Formula, Space group, System, observed, Theory, Calculated smallest valence-to-conduction band gap at the same k-point [eV]
Sc2Sr3O5S, P4/mmm, +0.75% (001) biaxial strain, -, hybrid DFT (HSE06), 4.692
Ga3InN4, Amm2, -2% (001) biaxial strain, "Ga3InN4 (alloy, P63mc): band gap 2.55 eV (film, 105 nm, 295 K, optical transmission)", hybrid DFT (HSE06), 1.990
Mg2SeTe, R3m, -, -, hybrid DFT (HSE06), 2.598
HfMg2O4, Fd-3m, at 12 GPa, -, HLE17, 6.256